DFT results

Calculations on tetragonal GeSc2Te4 in I-4m2 with LDA (remark: doubtful: it includes the strain energy of another functional's geometry) yield a ΔHf of -0.80 eV atom⁻¹. Calculations on tetragonal Mg3IrAu2 in P4/mmm with LAK (remark: doubtful: it includes the strain energy of another functional's geometry) yield a ΔHf of -0.50 eV atom⁻¹. Calculations on triclinic C18H10Cl2O2S2 in P-1 (at 1 GPa) with HSE06+D3 yield an a-axis length of 3.801 angstrom, a b of 8.654 angstrom, a length of lattice vector c of 11.11 angstrom, a ρ_calc of 1.798 g cm⁻³, a mean NN distance of 1.262 angstrom and a d_min(O–first shell) of 1.224 angstrom. When C18H10Cl2O2S2 (P-1) is measured, a = 3.861, b = 8.825, c = 11.232 Å (single crystal, 130 K, single-crystal X-ray diffraction, on the paper's own axes). Calculations on RbLiGeF6 in P312 with HSE06 yield an atomic volume of 15.8 Å^3/atom. With LDA, we obtain for NbCo2Si in Fm-3m an electronic density of states near the Fermi level (within about 0.2 eV) of 1.145 states/eV per atom, a ⟨vF⟩ of 1.882 10⁵ m/s, a spin polarisation in the vicinity of the Fermi level of -52.39 % and a maximum local spin moment of 0.652 μB. Calculations on 2H-niobium(IV) selenide in P6_3/mmc (+1% uniaxial strain along [11-20]) with rVV10 yield an atomic volume of 23.1 Å^3/atom. Experiment gives unstrained NbSe2 (P63/mmc) a volume of 21.44 Å³/atom (diffraction). With r2SCAN, we obtain for tetragonal Sc5P4S in I4/mmm (at 3 GPa) an atomic volume of 18.1 Å^3/atom. Calculations on trigonal Cd2ZnS2Se in P3m1 with PBEsol (remark: without LO-TO splitting) yield a maximum zone-center phonon frequency (no LO-TO splitting) of 302 cm⁻¹. With LDA, we obtain for rhombohedral double perovskite Ba2BiTaO6 (+1.2% shear strain between [1-100] and [0001]) (remark: doubtful) a me* of 0.47 m₀. With HSE06, we obtain for triclinic CdSnGe2P3As in P1 an electronic density of states near the Fermi level (within about 0.2 eV) of 0.063 states/eV per atom. With r2SCAN, we obtain for tetragonal AlGeTaO6 in P4_2nm a ΔHf of -2.75 eV atom⁻¹. Calculations on rhombohedral K2CdSnCl6 in R3 (on the lattice of K2CdSnBr6) with r2SCAN yield a single-crystal elastic constant C44 of -27.83 GPa. Calculations on Ni9ZnGa2 in P4/mmm with r2SCAN yield a net spin moment of 0.28 μ_B/atom. With MS-PBEl, we obtain for monoclinic Hf2Sn3S10 in C2/m a calculated lowest direct band-gap energy E_dir of 1.221 eV. Calculations on rhombohedral InGa4N3Bi2 in R3m with r2SCAN yield a calculated electronic band gap of 0.00 eV. Calculations on La2Rh4FeP3 in P-4m2 with PBEsol yield a single-crystal elastic constant C13 of 133.8 GPa, a single-crystal elastic constant C33 of 263.6 GPa, a single-crystal elastic constant C44 of 83.62 GPa, a maximum local spin moment of 2.611 μB, a VRH Poisson's ratio of 0.313 and a longitudinal wave speed cL in a polycrystal of 5.627 km s⁻¹.